{"formula": "ScFe2Co3", "sg": "P6/mmm", "xc": "r2SCAN meta-GGA", "density ρ [g/cc]": 6.89, "ΔE vs. competing phases [meV atom⁻¹]": 99, "cohesive energy of the solid [eV atom⁻¹]": 4.74, "density of states at the Fermi level [per eV per atom]": 0.49}
{"formula": "GeICl", "sg": "P3m1", "xc": "rev-vdW-DF2", "E_form [eV atom⁻¹]": -0.62}
{"formula": "MgZr2In4Sn", "sg": "I4/mmm", "xc": "r2SCAN meta-GGA", "average volume per atom [Å3/atom]": 22.2}
{"formula": "K3NaPt2As4", "sg": "P-1", "xc": "r2SCAN+rVV10", "average volume per atom [Å3/atom]": 22.2}
{"formula": "LaAuIn", "sg": "P-62m", "xc": "r2SCAN meta-GGA", "compression modulus [GPa]": 78}
{"formula": "Na2ZrGeSe4", "sg": "C2/c", "xc": "r2SCAN+rVV10", "net magnetization [Bohr magnetons per atom]": 0.00}
{"formula": "NiO2", "sg": "Pnnm", "xc": "r2SCAN+U", "average volume per atom [Å3/atom]": 8.9}
{"formula": "P21/c clinopyroxene LiScSi2O6", "experiment": "LiScSi2O6 (C2/c): volume = 11.02 Å³/atom (diffraction)", "xc": "r2SCAN meta-GGA", "average volume per atom [Å3/atom]": 11.0}
{"formula": "ZrCo5", "sg": "F-43m", "xc": "DFT (PBE)", "net magnetization [Bohr magnetons per atom]": 1.11}
{"formula": "Sr2Fe3O6I", "sg": "Fmm2", "xc": "r2SCAN meta-GGA", "average volume per atom [Å3/atom]": 19.3}
{"formula": "V2PtC", "sg": "P63/mmc", "xc": "r2SCAN meta-GGA", "compression modulus [GPa]": 259}
{"formula": "ScMgNiAl", "sg": "Cmc2_1", "xc": "r2SCAN meta-GGA", "E_form [eV atom⁻¹]": -0.39}